DFT results

orthorhombic Fe1 Ir3 Ta2 (Cmmm, no. 65), lattice fixed to that of V₂FeIr₃ / PET-OMat-S (machine-learned potential) / shear modulus (Hill average): 200.7 GPa / Young's modulus (Hill average): 525.7 GPa / Poisson's ratio (Hill average): 0.310 / longitudinal speed of sound in a polycrystal: 5.945 km/s / transverse speed of sound in a polycrystal: 3.120 km/s / elastic Debye temperature: 437.9 K
tetragonal As3 Be4 Cs1 (P4/mmm, no. 123) / r²SCAN+SOC / hole mass (harmonic mean over directions): 0.264 m_e
tetragonal Hf1 Ni2 Si4 Zr1 (P4mm, no. 99), 6 GPa / HSE06 hybrid DFT / calculated band gap: 0.00 eV
tetragonal Pt4 Ru1 Zn1 (P4/mmm, no. 123) / SOGGA11 / energy of formation: -0.19 eV/atom
monoclinic Ag2 S4 Sb1 Sc1 (P2/m, no. 10) / r2SCAN meta-GGA / hole mass (harmonic mean over directions): 0.194 m_e / median energy of the optical transitions: 3.310 eV
trigonal Hg1 S4 Zn3 (P3m1, no. 156), (0001)-plane biaxial strain: -1% / DFT (PBEsol) (remark: without LO-TO splitting) / top optical phonon: 342 cm-1
trigonal Cu2 N2 Ti1 (P3̄m1, no. 164) / GAM / density of states within about 0.2 eV of the Fermi level: 0.202 states/eV per atom / shear modulus (Hill average): 54.01 GPa / Young's modulus (Hill average): 143.2 GPa / elastic constant C11: 292.1 GPa / elastic constant C12: 87.31 GPa / elastic constant C13: 84.77 GPa
α-SnO (P4/nmm), +2.4% uniaxial strain along [110] / HSE06+D3(BJ) / volume: 16.8 Å³/atom; vs observed: unstrained SnO (P4/nmm): volume = 17.48 Å³/atom (diffraction)
Co2Cu3In5 (P3m1) / r2SCAN meta-GGA / volume: 17.9 Å³/atom
tetragonal Co1 Fe4 Ni1 Pd2 (I4/mmm, no. 139) / HSE06 hybrid DFT / calculated band gap: 0.00 eV
orthorhombic B2 In2 Ru3 (Cmmm, no. 65) / r2SCAN meta-GGA / density: 10.04 g/cm³ / mean distance to the nearest neighbour: 2.351 Å / lattice constant a: 2.987 Å / lattice constant b: 21.04 Å / lattice constant c: 2.919 Å / mean distance from the In site to its 14 nearest neighbours: 2.960 Å
C11H7N (P21), at 3 GPa / rVV10 / volume: 8.5 Å³/atom; vs observed: C11H7N (P21) at ambient pressure: volume = 10.20 Å³/atom (100 K, diffraction)
VPt3Se4Te4 (P3m1), spins alternating (10-10) planes / r²SCAN+D3(BJ) / volume: 23.0 Å³/atom
tetragonal Pt3 Re1 Si4 Y2 (P4̄m2, no. 115) / HSE12 / density of states within about 0.2 eV of the Fermi level: 0.242 states/eV per atom
rhombohedral Al1 Ga5 N7 Y1 (R3m, no. 160) / r2SCAN meta-GGA / volume: 10.0 Å³/atom
monoclinic Cd1 Pb2 Se4 Zn1 (Pm, no. 6), 0.5 GPa / DSH / calculated smallest direct gap: 2.659 eV
tetragonal Co1 Ni1 Pd2 (I4/mmm, no. 139) / PET-OMat-S (machine-learned potential) / volume: 13.2 Å³/atom
orthorhombic Au5 Mo3 (Cmmm, no. 65), lattice fixed to that of Cr₃Au₅ / DFT (PBEsol) / calculated band gap: 0.00 eV
MnNi3Co3Pt (P4mm) / TM / density of states within about 0.2 eV of the Fermi level: 0.806 states/eV per atom / spin polarisation near the Fermi level: -53.13 % / largest spin moment on one atom: 3.300 μB
Li2BaSiO4 (I-42m), on the lattice of Li2BaGeO4 / HLE16 / mean electron mass: 0.62 m_e
monoclinic gallium orthoniobate (C2/m, no. 12), +1.5% uniaxial strain parallel to [100] / DFT (PBEsol) / energy relative to the unstrained cell: 1.314 meV/atom / uniaxial stress, positive in tension: 2.401 GPa
monoclinic Al1 Cu1 Sc1 Se2 Te2 (C2, no. 5) / HSE06 hybrid DFT / calculated band gap: 0.00 eV
trigonal Al3 As6 Ga2 In1 (P3m1, no. 156), +1.6% strain along the [112̄0] axis, no transverse cell relaxation / DFT (PBEsol) / hole mass (harmonic mean over directions): 0.175 m_e / energy relative to the unstrained cell: 2.176 meV/atom / uniaxial stress, positive in tension: 1.869 GPa
orthorhombic copper(II) metasilicate (Pmma, no. 51), (001)-plane biaxial strain: -0.8% / mBEEF (remark: not the ground state) / calculated band gap: 1.49 eV; vs observed: unstrained CuSiO3 (dehydrated dioptase, R-3): band gap = 3.52 eV (powder, 300 K, UV-VIS reflectance)
monoclinic As1 In4 P1 Sb2 (C2, no. 5) / r2SCAN meta-GGA / calculated band gap: 0.20 eV
trigonal Fe1 H6 Li1 Na2 (P3̄m1, no. 164) / DFT (PBEsol) / volume: 10.7 Å³/atom
CoPd4In5 (P4/mmm) / MACE-MPA-0 (machine-learned potential) (remark: without LO-TO splitting) / top optical phonon: 157 cm-1
tetragonal La1 Mn1 Sb2 (P4/nmm, no. 129) / PET-OMat-S (machine-learned potential) / shear modulus (Hill average): 33.92 GPa / Young's modulus (Hill average): 82.00 GPa / Poisson's ratio (Hill average): 0.209 / longitudinal speed of sound in a polycrystal: 3.640 km/s / transverse speed of sound in a polycrystal: 2.208 km/s / elastic Debye temperature: 244.9 K
orthorhombic C2 Hf2 Mo1 N1 (Imm2, no. 44) / HSE06 hybrid DFT / calculated band gap: 0.00 eV
monoclinic Li1 Na1 S2 Zn1 (Cm, no. 8), lattice fixed to that of NaLiMnS₂ / HSE06 hybrid DFT / shear modulus (Hill average): 21.40 GPa / Young's modulus (Hill average): 53.04 GPa / Poisson's ratio (Hill average): 0.239 / longitudinal speed of sound in a polycrystal: 4.771 km/s / transverse speed of sound in a polycrystal: 2.794 km/s / elastic Debye temperature: 343.8 K
rhombohedral Ba1 Ge2 O6 Zn1 (R3̄, no. 148) / MACE-MPA-0 (machine-learned potential) / energy of formation: -2.01 eV/atom
orthorhombic Ag1 In2 Sb1 (Amm2, no. 38) / DFT (PBEsol) / volume: 27.3 Å³/atom